MACE-MPA-0 (machine-learned potential) predicts that the zirconium hafnium oxide Zr₂HfO₆ [P3̄m1, trigonal] (at a pressure of 2.5 GPa) has a volume of 11 Å³ per atom.

DFT-LDA gives Pb2AlNbO6 [P4/mmm] a lowest zone-center optical phonon frequency (negative if imaginary) of -84.61 cm^-1.

GFN1-xTB (tight binding) predicts that zinc-blende GaAs [F-43m] (+3% uniaxial strain along [110]) (remark: without LO-TO splitting) has a highest phonon wavenumber at q = 0 (without LO–TO splitting) of 214 cm^-1. Experimentally, unstrained GaAs (F-43m) has a highest zone-centre phonon of 269 cm⁻¹ (far-infrared ellipsometry).

DFT (PBEsol) predicts that hcp Ir [P6₃/mmc, hexagonal] has a volume of 14 Å³ per atom. Experimentally, Ir (Fm-3m) has a volume of 14.15 Å³/atom (diffraction).

DFT (PBEsol) gives Cd₃S₃O₁₀ [P2₁, monoclinic] a volume of 13 Å³ per atom.

DFT (PBE) predicts that the dysprosium cobalt boride Dy₂Co₁₇B₃ [R3̄m, rhombohedral] has a volume of 12 Å³ per atom.

DFT (PBEsol) predicts that As₃Sb [Pm, monoclinic] (uniaxial strain ∥ [001]: +0.8%) has a strain averaged over the two transverse directions of -0.044 %.

HSE06@PBE predicts that the lead hafnium tin oxide Pb₂HfSnO₆ [P4/mmm, tetragonal] has a calculated minimum direct energy gap of 3.586 eV.

revPBE predicts that a sheet of BiNbS2Se2 (+1.5% biaxial strain in its plane) (remark: doubtful) has an E_vac − E_CBM of 5.0 eV.

PET-OMat-S (machine-learned potential) gives the magnesium scandium gallium oxide Mg₃ScGaO₆ [R3m, rhombohedral] a volume of 12 Å³ per atom.

LAK gives InAgB₂C₂ [P3̄m1, trigonal] a density of states within about 0.2 eV of the Fermi energy of 0.162 states/eV per atom.

PBE+D3(BJ) predicts that 1T-SnSe₂ (uniaxial strain ∥ [11̄00]: +1%) (remark: without LO-TO splitting) has a highest phonon wavenumber at q = 0 (without LO–TO splitting) of 238 cm^-1.

MACE-MPA-0 (machine-learned potential) gives the aluminum lutetium oxide AlLuO₃ [P3m1, trigonal] a volume of 12 Å³ per atom.

r2SCAN meta-GGA gives YSc2Al2N5 [R-3m] a ΔHf of -1.7 eV per atom.

r2SCAN meta-GGA gives Hf2ZrO6 [Immm] a ΔHf of -3.8 eV per atom.

PET-OMat-S (machine-learned potential) gives ZnCd₅S₅Se [P31m, trigonal] (remark: without LO-TO splitting) a highest phonon wavenumber at q = 0 (without LO–TO splitting) of 283 cm^-1.